Calculated properties

rhombohedral ordered PbS0.5Se0.5 (R3m, rhombohedral) by DFT-PBE (remark: without LO-TO splitting) -> highest Γ-point phonon frequency 173 cm^-1
monoclinic ordered Y2S0.5Se0.5Te2 (C2/m, monoclinic), at a pressure of 4 GPa by PBE+D3(BJ) -> calculated energy gap 0.0 eV
rhombohedral Si3C (R3m, rhombohedral), lattice parameters set to Ge3C values by DFT-PBE -> total DOS at the Fermi energy 0.103 states/eV per atom
hexagonal Ag (P6/mmm, hexagonal) by CHGNet 0.3.0 (machine-learned potential) -> volume per atom 18 Å3/atom; vs measured: Ag (Fm-3m): volume 16.87 Å³/atom (diffraction)
orthorhombic MgInGaO4 (Imma, orthorhombic) by DFT-PBEsol -> direction-averaged hole mass mh (harmonic mean) 1.342 m₀, isotropic shear modulus μ (Hill approximation) 67.14 GPa, modulus of elasticity (Hill average) 176.0 GPa, Poisson's ratio (Voigt–Reuss–Hill average) 0.311, speed of sound (longitudinal, polycrystalline) 6.630 km s⁻¹
rhombohedral InB4N5 (R3m, rhombohedral) by MACE-MPA-0 (machine-learned potential) (remark: doubtful: it relaxed to a cell whose proportions differ from the given one's by over 8%) -> isotropic shear modulus μ (Hill approximation) 147.4 GPa, modulus of elasticity (Hill average) 373.5 GPa, elastic stiffness c11 558.6 GPa, elastic stiffness c12 151.1 GPa, elastic stiffness c13 162.7 GPa, elastic stiffness c33 369.4 GPa
tetragonal ZnGa2S4 (P-42m, tetragonal) by PBEsol+D3 (remark: doubtful: it includes the strain energy of another functional's geometry) -> formation energy per atom -1.0 eV atom⁻¹
trigonal Co2Pd (P-3m1, trigonal), under biaxial strain of +1.5% in the (0001) plane, other dimensions fixed by DFT-PBE -> net spin moment 1.3 μB per atom